Q: What does r2SCAN+SOC give for monoclinic Li₂ThPbSe₄ in #10?
A: The harmonic mean of the directional hole effective masses is 0.648 m_e.

Task: estimate the r2SCAN+SOC result for tetragonal MgZr₃Ti₂ in #123.
Answer: formation energy per atom 0.03 eV per atom

Q: What does SevenNet-l3i5 (machine-learned potential) give for monoclinic ScHfTi₂N₄ in #10?
A: The lowest optical phonon frequency at Γ (imaginary shown as negative) is 122.6 cm^-1.

Q: What does OFR2 give for BaY2O4 in Fd-3m?
A: The calculated E_gap is 3.38 eV.

Q: What does DFT-HSE06 give for tetragonal YTiNb₂Ge₂ in #99?
A: The calculated E_gap is 0.00 eV.

Q: What does DFT-HSE06 give for rhombohedral HfV₂C₂ in #166?
A: The volume is 11.4 Å³/atom.

Task: estimate the DFT-r2SCAN result for orthorhombic HfSe₂ in #29.
Answer: calculated lowest direct band-gap energy E_dir 1.460 eV
As measured, HfSe2 (1T, P-3m1) has a smallest direct gap of 2.02 eV (reflectivity).

Q: What does HSE06+D3(BJ) give for monoclinic HfVI₆ in #12?
A: The maximum atom-resolved spin moment is 2.580 Bohr magnetons.

Q: What does DFT (LDA) give for monoclinic Zr₃Te₂S₂Se₂ in #8 (remark: doubtful: the cell and its end members may not have kept one structure)?
A: The enthalpy of mixing ΔH_mix from the Cm end members Zr₃S₄Se₂ and Zr₃Te₄Se₂ is 6.945 meV per atom.

Q: What does PBEsol+DMFT give for cubic AlVO₄ in #227?
A: The long-time d-shell moment in the paramagnet (maximum over sites) is 0.000 Bohr magnetons and the highest instantaneous on-site magnetic moment of the d electrons is 1.471 Bohr magnetons.

Q: What does DFT-HSE06 give for Hf4GeC2S in P-6m2?
A: The electronic DOS in a window of about ±0.2 eV centered on the Fermi energy is 0.274 states/eV per atom.

Q: What does DFT-HSE06 give for tetragonal LiSr₂AgO₄ in #123?
A: The calculated lowest direct band-gap energy E_dir is 2.442 eV.

Q: What does DFT-r2SCAN give for K4Li4Te3Se in Pm?
A: The electron effective mass m* is 0.28 m_e.

Q: What does DFT-PBEsol give for hexagonal BaCdPH in #186?
A: The electron effective mass m* is 0.37 m_e.

Q: What does GW (G₀W₀@r2SCAN) give for tetragonal ScNaTe₂ in #113 (on the lattice of ScAgTe2)?
A: The calculated E_gap is 1.60 eV.
In experiments on unstrained ScNaTe2 (R-3m), the band gap is 1.2 eV (powder, optical absorption).

Q: What does DFT-PBEsol give for monoclinic ordered CaHf₀.₅Zr₀.₅Sb₀.₅P₁.₅ in #6 (at 1 GPa) (remark: without LO-TO splitting)?
A: The highest Γ-point phonon frequency is 325 cm^-1.